Computed values

compound  symmetry  method  remark  mean atomic volume [A^3/atom]  experiment
SrMgSnSe4  Fdd2  B3LYP  -  31.0  volume = 28.47 Å³/atom (293 K, diffraction)
Rb3Ti3O(PO4)3(P2O7)  Pca21  optB86b-vdW  -  13.9  -
palladium cobaltate delafossite  -  r2SCAN+D3  -  10.1  -
α-tin  -  LAK  -  38.2  volume = 34.19 Å³/atom (diffraction)
LaAl  Cmcm  MACE-MPA-0 (a learned potential that was trained on PBE), at its own relaxed structure and not DFT's  -  26.3  -
PbTaSe₂  P-6m2  r2SCAN+D4  -  24.2  volume = 23.96 Å³/atom (diffraction)
marcasite-type ruthenium diantimonide  -  BEEF-vdW  -  22.2  volume = 21.05 Å³/atom (diffraction)
Pd₂Ga  Pnma  MACE-MPA-0 (a learned potential that was trained on PBE), at its own relaxed structure and not DFT's  -  15.0  volume = 14.43 Å³/atom (295 K, diffraction)
rock-salt TaC  Fm-3m  r2SCAN+D3  -  11.0  volume = 11.04 Å³/atom (diffraction)
HgCl (mercurous chloride)  I4/mmm  revPBE  it relaxed far from the starting structure  43.3  volume = 27.35 Å³/atom (diffraction)
RbInS₂  C2/c  RPBE  -  33.3  volume = 29.33 Å³/atom (diffraction)
ferroelectric lithium niobate  R3c  MS2  -  10.5  volume = 10.62 Å³/atom (293 K, diffraction)
tetragonal bismuth oxyiodide  P4/nmm  r2SCANh  -  25.5  volume = 24.16 Å³/atom (diffraction)
α-tungsten hexachloride  -  r2SCAN+D3  -  25.6  volume = 25.50 Å³/atom (diffraction)
PdTe₂ (palladium ditelluride)  P-3m1  optB86b-vdW  -  24.6  volume = 23.90 Å³/atom (113 K, diffraction)
Li₂GeO₃ (lithium metagermanate)  Cmc2₁  vdW-DF-cx  -  10.8  volume = 10.66 Å³/atom (diffraction)